WC predicts that ZnO [P3m1] (-2.4% biaxial strain in the (0001) plane) has a calculated smallest valence-to-conduction band gap at the same k-point of 0.586 eV. Measurements on unstrained ZnO (P63mc) find a band gap of 3.4 eV.
mBJ gives In2SnTe [I-42d] a calculated smallest valence-to-conduction band gap at the same k-point of 0.220 eV.
DD-r2SCANH gives Ba2CdSe2F2 [P-4m2] a calculated smallest valence-to-conduction band gap at the same k-point of 3.736 eV.
HSEsol predicts that ordered GaP0.2As0.8 [I-4m2] has a calculated smallest valence-to-conduction band gap at the same k-point of 1.511 eV. When GaP0.2As0.8 (alloy, F-43m) is measured, the band gap is 1.67 eV (polycrystal, 1e+17 carriers per cm³, 300 K, direct, electroreflectance).
PBE0 predicts that AsBGaN [P-6m2] has a calculated smallest valence-to-conduction band gap at the same k-point of 1.244 eV.
HISS gives Mg2SSe4TeZn4 [C2/m] (in the unit cell of Mg2Cd4TeSSe4) a calculated smallest valence-to-conduction band gap at the same k-point of 0.554 eV.
r2SCAN+SOC gives M'-type O4TaY (-1% equibiaxial strain in (010)) a calculated smallest valence-to-conduction band gap at the same k-point of 4.961 eV. In the lab, unstrained O4TaY (C2/c) shows an optical gap of 5.0 eV (single crystal, absorption edge from Tauc plots of polarized transmittance).
PBEsol+D3 gives hexagonal CdSe (under 2 GPa pressure) a calculated smallest valence-to-conduction band gap at the same k-point of 0.877 eV. Experiment gives CdSe (P63mc) at ambient pressure a band gap of 1.7 eV (bulk).